Computed values

When 2H-CuCrO2 is calculated with r2SCAN+U, the K0 is 173 GPa. In the lab, CuCrO2 (3-layer polytype, R-3m) shows a bulk modulus of 156 GPa (powder, synchrotron XRD in diamond anvil cell).

We ran r2SCAN meta-GGA on tetragonal Na3AmF8 (I4/mmm) and found that its K0 is 50 GPa.

When cubic W2Ru6B (Fm-3m) is calculated with r2SCAN meta-GGA, the K0 is 322 GPa.

When monoclinic Ba3Ga2 (C2/c) is calculated with r2SCAN meta-GGA, the K0 is 22 GPa.

When rhombohedral Ba3ZnPtO6 (R-3c) is calculated with r2SCAN meta-GGA, the K0 is 111 GPa.

When tetragonal CaHf(AsO4)2 (I-4m2) is calculated with r2SCAN meta-GGA, the K0 is 153 GPa.

When hexagonal BaSr2Al5 (P63/mmc) is calculated with r2SCAN meta-GGA, the K0 is 41 GPa.

We ran r2SCAN meta-GGA on Ca2Pt7AlSi3 (I-4m2) and found that its K0 is 157 GPa.

When Cr3AlB4 (Pmmm) is calculated with r2SCAN meta-GGA, the K0 is 223 GPa.

When MnFe3N4 (I-42m) is calculated with r2SCAN meta-GGA, the K0 is 159 GPa.

When monoclinic CaAl4O7 (C2/c) is calculated with r2SCAN meta-GGA, the K0 is 123 GPa. Experimentally, it has a bulk modulus of 123 GPa (single crystal, high-pressure synchrotron single-crystal X-ray diffraction).

We ran r2SCAN+rVV10 on orthorhombic Mg2MnSe3 (Imm2) and found that its K0 is 52 GPa.

We ran r2SCAN+rVV10 on CdI2-type HfS2 and found that its K0 is 39 GPa. When it is measured, the bulk modulus is 31.9 GPa.

We ran r2SCAN meta-GGA on tetragonal Ba2InSn7 (P-4m2) and found that its K0 is 40 GPa.

When rhombohedral Y4Cu2ZnGa (R-3m) is calculated with r2SCAN meta-GGA, the K0 is 71 GPa.

When triclinic C8H18N2S (P-1) is calculated with r2SCAN+rVV10, the K0 is 9 GPa.